r2SCAN+D3(BJ) run on MoS₂ [P6̄m2, #187], (0001) plane strained biaxially by +3% finished: volume = 19.3 Å³ per atom; vs expt.: unstrained MoS2 (R3m): volume 17.73 Å³/atom (diffraction)
PBEsol run on YScIn₂N₄ [R3m, #160] finished: volume = 12.6 Å³ per atom
r2SCAN run on IrCo3Ag [R3m] (remark: doubtful) finished: volume = 13.1 Å³ per atom
M06-SX run on MgGeS₂ [P4/mmm, #123] finished: volume = 18.7 Å³ per atom